Calculated properties

At the PBEsol level, the SnGeSeTe (010) surface (space group R3m, No. 160) (6.3 Å film) shows a calculated Eg (direct) of 0.559 eV.
At the HSE06@PBE level, perovskite BaZrS3 (space group Pnma) shows a calculated band gap of 2.0 eV. When it is measured, the band gap is 1.73 eV (perovskite, direct, UV-Vis and photoluminescence).
According to PBEsol, theta-Al2O3 (space group C2/m) (remark: doubtful: it includes the strain energy of another functional's geometry) has a formation energy from the elements of -3.1 eV per atom. Experiment gives Al2O3 (α (corundum), R-3c) a formation enthalpy of -1669.8 kJ/mol (298 K).
At the PBE level, the (010) surface of monoclinic HfO2 (space group P21/c) (10.4 Å film) shows a surface energy σ of 2.5 J m-2.
At the r2SCAN+rVV10 level, InGa2Al3N6 (space group P3m1, No. 156) shows a calculated largest energy gap near the Fermi level of 1.592 eV and a calculated gap between the highest occupied and lowest unoccupied levels of 1.592 eV.
According to r2SCAN, the (100) surface of HfSi4C5 (space group I-4) (10.6 Å film) has a surface energy σ of 3.8 J m-2.
According to LDA, a thin (0001)-oriented layer of Mo3Sn (about 9 Å thick, with Ga for the outermost Sn) has a workfunction of 5.1 eV.
According to PBEsol, the aluminum nitride (110) surface (space group F-43m, No. 216) (6.2 Å film) has an electron affinity χ of 3.4 eV. Measurements on AlN (P63mc) find an electron affinity of 1.9 eV.
At the r2SCAN level, the (10-11) surface of CaMg2Sb2 (space group P-3m1) (17.7 Å film) shows an average nearest-neighbour interatomic distance of 2.885 Å, a distance between the top and bottom atomic planes of the slab of 17.49 Å and a smallest interatomic separation of 2.740 Å.
At the LDA level, a 2D slab of HfSSe (space group P21/m, No. 11) (2 layers) shows an electron affinity χ of 5.3 eV.
At the PBE level, Ti at the Ta position in TaWMo2 (space group Cmm2, No. 35) (11.1% Ti) shows a lattice parameter along the a axis of 3.193 Å, a unit-cell parameter b of 4.558 Å, a c of 8.995 Å, a mean dopant–neighbour distance over the 8 closest atoms of 2.788 Å and a relative change in volume per atom of -0.267 %.
According to PBEsol, As at the S position in a sheet of Al4Te2SeS (1 in 4) (remark: doubtful) has an ionisation energy of 5.1 eV.
At the bond-order (force field) level, Cd4ZnTe5 (space group R3m, No. 160) shows an average volume per atom of 33 Å^3/atom.
According to PBE, the sodium iron trifluoride (110) surface (space group Cmcm, No. 63) (12.1 Å film) (remark: doubtful: differences from other cells or methods may come from unequal k-meshes, smearings or other settings) has a highest spin magnetic moment among all atomic sites of 3.412 μB.
According to HSE06, zirconium titanate (space group C2/m, No. 12) has a calculated Eg (direct) of 5.109 eV. When ZrTiO4 (alloy, Pbcn) is measured, the band gap is 3.65 eV (diffuse reflectance at room temperature).
According to PBE, tricadmium silicate (space group P4/nmm, No. 129) has a lattice parameter along the a axis of 6.924 Å and a c of 5.075 Å. In experiments on it, a = 6.835, c = 4.954 Å.
According to AM05, SrCaN (space group P2/m, No. 10) has a calculated band gap of 0.0 eV.
At the PBEsol0 level, In6As3Sb2P (space group P31m, No. 157) shows a calculated band gap of 0.9 eV.
According to PBE, a neutral Ni-on-Si antisite (next to 3 Co and 1 Ni) in Ta2CoNiSi2 (space group R3m, No. 160) (24-atom cell, from the pure elements) (remark: doubtful: it includes the strain energy of another functional's geometry) has an E_form of 0.1 eV.
According to HSE06@PBE, the cesium cadmium bromide (10-10) surface (space group P63/mmc, No. 194) (20.5 Å film) has a calculated Eg (direct) of 4.060 eV. Experimentally, bulk CsCdBr3 (P63/mmc) has an optical gap of 4.1 eV (experimental value quoted from earlier work).
According to RPBE, a thin (110)-oriented layer of indium arsenide (about 13 Å thick, with Sb for the outermost As) has a calculated Eg (direct) of 0.334 eV.
According to LDA, the CoNiSi4 (101) surface (space group P4/mmm, No. 123) (9.3 Å film) has a workfunction of 5.1 eV.
According to MS2, HfSnSi2O8 (space group I-4m2) has a hole effective mass mh* harmonically averaged over directions of 2.278 mₑ.
According to PBE, the nickel (111) surface (4.1 Å film) has an average nearest-neighbour interatomic distance of 2.443 Å, a distance between the top and bottom atomic planes of the slab of 1.976 Å and a smallest interatomic separation of 2.443 Å.
At the LDA level, a neutral missing Ge atom (site 2 of 3) in Si2CGe (space group P3m1, No. 156) (36-atom cell) shows a D(E) averaged from about 0.4 eV below to about 0.4 eV above EF of 0.207 states/eV per atom.
According to WC, the InGaS2 (100) surface (space group Pmn21, No. 31) (5.7 Å film) has an electron affinity χ of 4.7 eV.
According to PBEsol, the Zn2SeTe (11-20) surface (space group P3m1, No. 156) (6.2 Å film) has an ionisation energy of 5.7 eV.
According to rev-vdW-DF2, the (110) surface of NbP (space group I41md) (8.3 Å film) (remark: doubtful: it includes the strain energy of another functional's geometry) has a surface energy σ of 2.5 J m-2.
At the HSE06@PBE level, 2H-silicon carbide shows a calculated Eg (direct) of 5.127 eV. Experimentally, SiC (cubic, F-43m) has a smallest direct gap of 6.0 eV (300 K).
According to PBE+D3, a neutral missing Cl atom in bismuth selenochloride (space group Pnma, No. 62) (24-atom cell) (remark: doubtful) has a total spin magnetic moment of the cell of 0.332 μB and a highest spin magnetic moment among all atomic sites of 0.081 μB.
According to PBE, a 2D slab of BiSbI5Br has an average nearest-neighbour interatomic distance of 2.994 Å, a vertical height h between the lowest and highest atoms of 3.679 Å, a lattice parameter along the a axis of 7.635 Å, a unit-cell parameter b of 7.644 Å, a mean separation ⟨d⟩ between iodine and its 2 closest neighbors of 3.086 Å and a mean separation ⟨d⟩ between bromine and its 2 closest neighbors of 2.898 Å.
According to rVV10, a neutral missing Ge atom (site 2 of 3) in Ge3Bi2Te6 (space group Cm, No. 8) (33-atom cell) has a D(E) averaged from about 0.4 eV below to about 0.4 eV above EF of 0.240 states/eV per atom.